Simulation summary

SrCaMgGa7 (P-4m2), 2 + 2 superlattice | DFT (r2SCAN) | heat of formation: -0.4 eV atom⁻¹
La2FeRuGe2 (P-4m2, No. 115), superlattice with 1/1 periodicity | r2SCAN+rVV10 | heat of formation: -0.5 eV atom⁻¹
LaAuCuSn2 (P4/nmm, No. 129) | PET-OMat-S (machine-learned potential) | heat of formation: -0.6 eV atom⁻¹
ordered Cd0.5Hg0.5SnSe (Pccm, No. 49), superlattice with 1/1 periodicity | SCAN | calculated E_g: 0.0 eV
Ba3STeSe (P2/c, No. 13), superlattice with 2/2 periodicity | DFT-PBEsol | orientationally averaged effective hole mass (harmonic average): 0.464 m_e
BeHgSiGeAs4 (I-4, No. 82), superlattice with 3/3 periodicity | DFT (r2SCAN) | electron band mass: 0.28 m_e
ordered Mg0.5Cd0.5Te (C2/m, No. 12) | DFT (r2SCAN) | density of states within about 0.4 eV of the Fermi energy: 0.260 states/eV per atom
CsRbKCu3AsP (R3m, No. 160), superlattice with 2/2 periodicity | DFT-PBEsol | orientationally averaged effective hole mass (harmonic average): 1.350 m_e
ZrCd6 (Fm-3m, No. 225) | PET-MAD-S 1.6 (machine-learned potential) | heat of formation: 0.0 eV atom⁻¹
Nb2Ta2AlGa (P-3m1), 2 + 2 superlattice | TASK | calculated E_g: 0.0 eV
NiAs-type PdTe | SevenNet-l3i5 (machine-learned potential) | average volume per atom: 22 A^3/atom [experiment: volume 21.17 Å³/atom (diffraction)]
Fe3Ni3C2 (P321, No. 150), superlattice with 1/1 periodicity | DFT (r2SCAN) | calculated E_g: 0.0 eV
hexagonal Y2O3 (P-3m1, No. 164) | BLYP | heat of formation: -3.8 eV atom⁻¹ [experiment: Y2O3 (cubic, Ia-3): formation enthalpy -455.4 kcal/mol (298 K)]
ordered Mo0.5W0.5FePt2 (P4/mmm, No. 123), superlattice with 2/2 periodicity | DFT (LDA) | density of states within about 0.4 eV of the Fermi energy: 0.780 states/eV per atom | spin polarization around the Fermi energy: -25.24 % | highest spin magnetic moment among all atomic sites: 2.816 μB | m_L (most magnetic element): 0.066 μB
Ba2ZrNbO6 (Pmma), 2 + 2 superlattice | DFT (r2SCAN) | average distance between Nb and its 6 nearest neighbours: 2.055 angstrom
LaBrClI (Pm, No. 6), superlattice with 3/3 periodicity | revTPSS | orientationally averaged effective hole mass (harmonic average): 1.248 m_e